SOGGA11-X gives a neutral La vacancy in La2FeAlO6 in I4/m (40-atom cell) (remark: not the ground state; doubtful) a theoretical widest DOS gap near the Fermi level E$_{F}$ of 1.611 eV and a theoretical E$_{gap}$ (HOMO-LUMO) of 0.000 eV.
HISS gives gadolinium pyrogermanate in P1, #1 a theoretical widest DOS gap near the Fermi level E$_{F}$ of 6.468 eV, a theoretical E$_{gap}$ (HOMO-LUMO) of 6.468 eV and a largest atomic spin magnetic moment of 6.938 Bohr magnetons.
DSH predicts that zircon scandium vanadate has a theoretical widest DOS gap near the Fermi level E$_{F}$ of 5.434 eV and a theoretical E$_{gap}$ (HOMO-LUMO) of 5.434 eV. In the lab, ScVO4 (I41/amd) shows an optical gap of 3.49 eV (77 K, lowest band of the luminescence excitation spectrum).
HISS gives substitutional Sn on the vanadium site in alpha-copper(II) orthovanadate (1-in-4 replacement) (remark: doubtful) a theoretical widest DOS gap near the Fermi level E$_{F}$ of 1.863 eV. In experiments on undoped Cu3V2O8 (P-1), the band gap is 2.18 eV (powder, diffuse reflectance).
DD-RSH-CAM predicts that ordered Sn$_{0.5}$Ge$_{0.25}$Si$_{0.25}$O$_{2}$ in Imm2, #44 has a theoretical widest DOS gap near the Fermi level E$_{F}$ of 5.419 eV and a theoretical E$_{gap}$ (HOMO-LUMO) of 5.419 eV.
rev-vdW-DF2 predicts that substitutional Li on the Zn site in ZnHgCdS$_{3}$ in P1, #1 (1-in-4 replacement) has a theoretical widest DOS gap near the Fermi level E$_{F}$ of 0.880 eV and a theoretical E$_{gap}$ (HOMO-LUMO) of 0.000 eV.
r2SCAN+D3(BJ) predicts that Te4O9 in R-3 has a theoretical widest DOS gap near the Fermi level E$_{F}$ of 2.810 eV and a theoretical E$_{gap}$ (HOMO-LUMO) of 2.810 eV.
TASK predicts that substitutional Sb on the Se site (next to 1 In and 3 Zn) in AlInZn$_{3}$Se$_{6}$ in R3, #146 (1-in-18 replacement) has a theoretical widest DOS gap near the Fermi level E$_{F}$ of 2.327 eV and a theoretical E$_{gap}$ (HOMO-LUMO) of 0.000 eV.
r2SCAN+SOC predicts that substitutional P on the Si site in dibarium silicide in Pnma, #62 (1-in-8 replacement) has a theoretical widest DOS gap near the Fermi level E$_{F}$ of 0.230 eV and a theoretical E$_{gap}$ (HOMO-LUMO) of 0.000 eV.
HSE gives the neutral O vacancy in anatase-type TaNO (30-atom supercell) a theoretical widest DOS gap near the Fermi level E$_{F}$ of 1.917 eV and a theoretical E$_{gap}$ (HOMO-LUMO) of 0.734 eV. In experiments on undoped TaNO (P21/c), the band gap is 2.29 eV.
TASK predicts that substitutional I on the Cl site in ordered AgCl$_{0.5}$Br$_{0.5}$ in I$\bar{4}$2d, #122 (1-in-8 replacement) has a theoretical widest DOS gap near the Fermi level E$_{F}$ of 2.722 eV and a theoretical E$_{gap}$ (HOMO-LUMO) of 2.722 eV.
HSE predicts that substitutional P on the O site (4-fold site) in lanthanum lutetium oxide in Pnma, #62 (1-in-24 replacement) has a theoretical widest DOS gap near the Fermi level E$_{F}$ of 2.959 eV, a theoretical E$_{gap}$ (HOMO-LUMO) of 1.505 eV, a net magnetic moment of the simulation cell (spin only) of 1 Bohr magnetons and a largest atomic spin magnetic moment of 0.501 Bohr magnetons. In experiments on LaLuO3 (Pnma), the optical gap is 5.6 eV (at an unstated temperature, on a single crystal).